monoclinic Nb<sub>3</sub>HfCN<sub>2</sub> [No. 5], point defect Mo<sub>Nb</sub> (site 3 of 3), 1 out of 15; N12 (remark: doubtful: it includes the strain energy of another functional's geometry); substitution energy: 0.91 eV
ScHfAg [Pnma], (010) surface, 9.5 Å film; r2SCAN+D3(BJ)-ATM; surface energy: 1.80 J/m2
monoclinic Sc<sub>5</sub>CCl<sub>8</sub> [No. 12], point defect N<sub>Cl</sub> (site 2 of 4), 1 out of 16; r²SCAN; substitution energy: 1.37 eV
MoBr3 [Pmmn]; rVV10; lattice constant a: 6.125 Å; lattice constant b: 11.38 Å; lattice constant c: 6.575 Å [observed: a = 6.077, b = 11.442, c = 6.605 Å (X-ray diffraction, on the paper's own axes)]
hexagonal IrTiSi [No. 189]; r²SCAN; density: 10.25 g/cm³; mean distance to the nearest neighbour: 2.492 Å; lattice constant a: 6.282 Å; lattice constant c: 3.813 Å; mean distance from Si to its 9 nearest neighbours: 2.567 Å
rhombohedral Sb<sub>3</sub>Se<sub>4</sub> [No. 166], free-standing 2D crystal, number of layers: 2; rVV10; cleavage energy: 0.42 J/m2
hexagonal RhLa<sub>2</sub>As<sub>2</sub> [No. 194]; r²SCAN; formation energy: -1.47 eV/atom
monoclinic LaNa<sub>2</sub>SbTe<sub>2</sub>S<sub>2</sub> [No. 10]; HSEsol; bulk modulus: 35 GPa